First-principles data

PET-OMAD-S (machine-learned potential) predicts that Hg3Se2Te (space group P3m1) has a lowest optical phonon at the zone centre (negative if imaginary) of 13.43 cm⁻¹. r²SCAN gives Cd2SSe (space group I-42d) an energy relative to the P-4m2 structure of -2.96 meV/atom. r²SCAN gives AuSn₂ (space group R-3m) (strained +0.75% in shear between [11-20] and [0001]) a lowest optical phonon at the zone centre (negative if imaginary) of 88.93 cm⁻¹. PET-OMAD-S (machine-learned potential) gives Ba₂CaWO₆ (barium calcium tungsten oxide) (space group I4/m) an elastic constant C44 of 32.04 GPa, a Poisson's ratio (Hill average) of 0.311, a longitudinal speed of sound in a polycrystal of 5.236 km/s, a transverse speed of sound in a polycrystal of 2.741 km/s and an elastic Debye temperature of 373.2 K. HSE06 gives Ga₅P₂As₂Sb (space group R3m) a calculated band gap of 0.52 eV. PBEsol gives SrPbO₂ (space group Pmc2₁) (remark: doubtful: it includes the strain energy of another functional's geometry) an energy of mixing from PbO and SrO in the Pbcm structure of 8.726 meV/atom. PBEsol gives Sn7Ge (space group Cm) (at 2 GPa) a lowest optical phonon at the zone centre (negative if imaginary) of 21.26 cm⁻¹. PBEsol gives Rb2KIrF6 (space group Fm-3m) a volume of 17.8 Å³ per atom. PBEsol gives TlNaS (space group P4/nmm) a lowest optical phonon at the zone centre (negative if imaginary) of 42.20 cm⁻¹, a mean electronic relative permittivity of 8.075 and a long-wavelength refractive index (mean over directions) of 2.842. MGGAC predicts that L12 PtNi₃ (-1% biaxial strain parallel to (110)) has a magnetic moment of 0.71 μB per atom. As measured, unstrained PtNi3 (Cu3Au type (L1_2), ordered, Pm-3m) has a saturation moment per atom of 0.38 μB (annealed, ordered; extrapolated to 0 K). EAM (force field) gives Ag₅Cu (space group Pmmm) a shear modulus (Hill average) of 33.51 GPa, a Young's modulus (Hill average) of 91.41 GPa, a Poisson's ratio (Hill average) of 0.364, a longitudinal speed of sound in a polycrystal of 3.923 km/s, a transverse speed of sound in a polycrystal of 1.815 km/s and an elastic Debye temperature of 239.6 K. HSE06@PBE predicts that YAlN₂ (space group P3m1) has a calculated smallest direct gap of 3.591 eV. HISS gives MoN (molybdenum mononitride) (space group P6₃/mmc) (+2.4% biaxial strain parallel to (11-20)) a volume of 10.0 Å³ per atom. In the lab, unstrained MoN (P63mc) shows a volume of 10.01 Å³/atom (diffraction). PBEsol predicts that Ra4SrO5 (space group I4/m) has a volume of 21.5 Å³ per atom. HSE06 predicts that Cu₂NiCo (space group P4/mmm) has a magnetic moment of 0.83 μB per atom. r2SCAN+D3(BJ)-ATM gives FrYO₂ (space group P6₃/mmc) a formation energy of -2.85 eV per atom. PBEsol gives K2Na2SSe (space group P4mm) a mean electronic relative permittivity of 3.783, a long-wavelength refractive index (mean over directions) of 1.945 and a birefringence (extraordinary less ordinary index) of -0.005. HSE12s predicts that B₃N₂As (space group I-4m2) (pressurized to 2.5 GPa) has a calculated band gap of 1.65 eV. AM05 predicts that CaMnS₂O₈ (space group C2/m) (cell parameters taken from CaCoS₂O₈) has a magnetic moment of 0.42 μB per atom. HSE06 predicts that Ca₂PdIn (space group P4/mmm) (remark: doubtful) has a mean Fermi velocity of 7.481 10⁵ m/s. optB88-vdW gives Cd₂ZnSeTe₂ (space group C222) a density of states within about 0.2 eV of the Fermi level of 0.030 states/eV per atom. LDA predicts that SiC (carborundum) (space group I2₁2₁2₁) has a volume of 10.6 Å³ per atom. When SiC (R3m) is measured, the volume is 10.34 Å³/atom (diffraction). r2SCAN+D4 gives SrCa₂TeO₆ (space group R-3) a volume of 14.2 Å³ per atom. r²SCAN predicts that YZn₃Ru₂ (space group Cmmm) has a volume of 16.4 Å³ per atom.